Simulation summary

At the OFR2 level, tetragonal platinous sulfide shows a lattice constant a of 3.483 Å and a lattice constant c of 6.099 Å. Measurements on it find a = 3.477 Å (tetragonal). According to r²SCAN+D3, niobium iron antimonide (F4̄3m, no. 216) has a volume of 17.1 Å³/atom. At the RPBE level, elpasolite cesium sodium iron chloride (remark: the highest polar mode's) shows a TO phonon at Γ of 198 cm⁻¹. At the B3LYP level, strontium dioxide (I4/mmm, no. 139) shows an energy of formation of -2.05 eV/atom. When SrO2 (I4/mmm) is measured, the formation enthalpy is -633.4 kJ/mol (298 K). According to BLYP, thorianite (thorium(IV) oxide) has a calculated least direct gap of 4.53 eV. When it is measured, the band gap is 5.4 eV (fluorite (cubic), single crystal, spectroscopic ellipsometry). According to r2SCAN, dipotassium disilicate (Cc, no. 9) has a lattice constant a of 16.445 Å, a lattice constant b of 11.258 Å, a lattice constant c of 9.958 Å and a cell angle β of 116.19 degrees. According to r²SCAN0, hexagonal rhenium diboride (P6₃/mmc, no. 194) has a lattice constant a of 2.884 Å and a lattice constant c of 7.426 Å. As measured, ReB2 (P63/mmc) has a = 2.9, c = 7.478 Å (hexagonal, powder). At the r²SCAN+D3 level, monoclinic germanium monophosphide (C2/m, no. 12) shows a lattice constant a of 15.499 Å, a lattice constant b of 3.628 Å, a lattice constant c of 9.288 Å and a cell angle β of 102.92 degrees. Experimentally, it has a = 15.14, b = 3.638, c = 9.19 Å (on the paper's own axes). According to PBE, B1 lead monosulfide has a volume of 27.1 Å³/atom. Measurements on it find a volume of 25.91 Å³/atom (150 K, diffraction). According to PBE0, chalcopyrite copper indium ditelluride (r2SCAN+rVV10 optimized structure) has a calculated band gap of 1.60 eV. In experiments on CuInTe2 (I-42d), the band gap is 1.0 eV. At the r²SCAN+D4 level, europous oxide (Fm3̄m, no. 225) shows an energy of formation of -3.09 eV/atom. Experimentally, it has a formation enthalpy of -592 kJ/mol (298 K). At the RPBE level, sylvanite (AuAgTe₄) (remark: the same as without the splitting, since it is a metal in RPBE) shows a highest phonon at Γ with LO-TO splitting of 160 cm⁻¹. According to BEEF-vdW, Al₄W (Cm, no. 8) has a volume of 16.1 Å³/atom. According to rVV10, rhombohedral bismuth(III) iodide has a calculated band gap of 2.13 eV. When it is measured, the band gap is 1.73 eV (hexagonal, 298 K). According to r²SCANh, RbAuI3 (C2/m) has a volume of 42.5 Å³/atom. Experimentally, RbAuI3 (C2/m) has a volume of 40.85 Å³/atom (295 K, diffraction). According to r2SCAN, arcanite (dipotassium sulfate) has a bulk modulus of 34 GPa. According to PBEsol, orthorhombic PdTi martensite has a spin moment of Ti of 0.00 μB. According to vdW-DF-cx, AlN (F-43m) has a volume of 10.6 Å³/atom. In the lab, AlN (P63mc) shows a volume of 10.43 Å³/atom (diffraction). At the HSEsol level, Mo₃Fe₂O₈ (P6₃mc, no. 186) shows an energy of formation of -1.92 eV/atom. According to PBE0, Al₂₀V₂La (Fd3̄m, no. 227) has a net moment of 0.02 μB/atom. At the r2SCAN level, gadolinium monosilicide (Pnma, no. 62) shows an energy of formation of -0.82 eV/atom. At the vdW-DF-cx level, B2 RuAl (Pm-3m) shows an isotropic shear modulus of 112 GPa, an isotropic Young's modulus of 288 GPa, an isotropic Poisson's ratio of 0.280, an elastic constant C11 of 336 GPa, an elastic constant C12 of 159 GPa and an elastic constant C13 of 159 GPa. Measurements on it find a shear modulus of 106 GPa (polycrystal, experimental column of Table 8), a Young's modulus of 267 GPa and a Poisson's ratio of 0.28 (polycrystal, experimental column of Table 8). At the rVV10 level, lanthanum copper oxysulfide (P4/nmm, no. 129) shows a calculated band gap of 1.68 eV. When it is measured, the band gap is 3.1 eV (ZrCuSiAs type). According to LAK, CaF2 (Fm-3m) has an energy of formation of -4.35 eV/atom. When CaF2 (Fm-3m) is measured, the formation enthalpy is -290.3 kcal/mol.